* Hg4Pd5 in I4/mmm: MACE-MPA-0 (machine-learned potential) volume 18.1 Å³ per atom
* IrRu8 in I4/mmm: r2SCAN volume 13.6 Å³ per atom
* Cr2SbTe6 in P-31m: r2SCAN (remark: not the ground state) volume 28.7 Å³ per atom
* VCu2 in P6/mmm: r2SCAN volume 11.9 Å³ per atom
* In2AlP3 in Cmc21: PBEsol volume 23.6 Å³ per atom
* TiRu4Si3 in Pmmm: PBEsol volume 12.7 Å³ per atom
* LiAl4InS4Se4 in P-42m: HSE06 volume 23.5 Å³ per atom
* MgLa2Zn in Fm-3m: PET-MAD-S 1.6 (machine-learned potential) volume 28.8 Å³ per atom
* SrSnO3 (strontium stannate) in Cmcm: SevenNet-l3i5 (machine-learned potential) volume 13.8 Å³ per atom [experiment: SrSnO3 (Pnma): volume 13.07 Å³/atom (diffraction)]
* La2CuZnSi2 in P-6m2: PBEsol volume 21.3 Å³ per atom
* La2Au3AgAl4 in P-4m2: GAM volume 21.2 Å³ per atom
* inverse Heusler Mn2CoAl in F-43m: PET-OMat-S (machine-learned potential) volume 11.6 Å³ per atom